DFT results

formula; space group; case; expt.; method; remark; volume [Å³/atom]
NiCu5Pd3; Imm2; -; -; GGA-PBEsol; -; 12.4
TaMnGaC; P-6m2; -; -; GGA-PBEsol; -; 12.4
Be3Hg2Zn3S8; P3m1; -; -; GGA-PBEsol; -; 18.6
VAu4; C2/m; +1% biaxial strain in the (100) plane; -; r²SCAN; -; 17.1
BaBi2Ga2O7; R32; -; -; MACE-MPA-0 (machine-learned potential); -; 19.5
RuSb; Pnma; -; volume 18.15 Å³/atom (diffraction); r²SCAN; -; 18.5
Sr2PbTiO6; P4mm; -; -; GGA-PBEsol; -; 14.0
SnO2; I-42d; -; SnO2 (P42/mnm): volume 11.92 Å³/atom (diffraction); MACE-MPA-0 (machine-learned potential); -; 22.9
AgNaZn3O4; Cm; -; -; r²SCAN; -; 12.8
MoRu5Si4; P4/mmm; -; -; r²SCAN; -; 12.8
La3Ag2NiSn3; P-62m; -; -; GGA-PBEsol; -; 23.9
Co2Rh2NiAg; Amm2; -; -; SevenNet-0 (machine-learned potential); -; 13.4
Al4BAs3Sb2; Cm; -; -; MACE-MPA-0 (machine-learned potential); -; 23.4
HfZrTi2O8; P422; -; -; GGA-PBEsol; -; 10.3
Ca3Ag4In2; C2/m; +2.4% uniaxial strain along [100]; -; SevenNet-l3i5 (machine-learned potential); -; 25.1
Ca3Mg2Li2P4; P-3m1; -; -; r²SCAN; -; 20.3
Mn2Co3Pt4Ni3; P2/m; -; -; GGA-PBEsol; -; 12.5
Mg3Cu2Zn2P4; P-3m1; -0.8% uniaxial strain along [11-20]; -; GGA-PBEsol; -; 16.0
YO3; Cmcm; -; -; BLYP; -; 12.2
Cu5Ge; C2/m; -1.2% biaxial strain in the (100) plane; -; MACE-MPA-0 (machine-learned potential); -; 12.4
SnTe3; P4/nmm; -; -; LDA+SOC; -; 30.6
Ti2CrAg; P4/mmm; -; -; revTPSS; -; 15.1
NaGaTe2; P-4m2; -1% biaxial strain in the (001) plane; -; r²SCAN; -; 33.7
Cd3Zn2Te4Se; Cm; -; -; PET-OMat-S (machine-learned potential); -; 32.1
Cs2NiTeO6; P-3m1; -; -; GGA-PBEsol; -; 18.1
Lu2Cu2SrPbS6; Amm2; +0.75% uniaxial strain along [100]; -; MACE-MPA-0 (machine-learned potential); -; 21.3
BeZn3Te4; I-42m; -; -; HSE; -; 27.2
Ag; Im-3m; at 2.5 GPa; Ag (Fm-3m) at ambient pressure: volume 17.06 Å³/atom (diffraction); r²SCAN; -; 17.0
TaNbNiAl; F-43m; -; -; PET-OMat-S (machine-learned potential); -; 15.7
ZnInF6; R-3; -; -; GGA-PBEsol; -; 13.6
BaLaFeTiO6; I-4; -; -; GGA-PBEsol; not the ground state; 12.2
LaAlS3; R-3c; -; -; r²SCAN; -; 20.5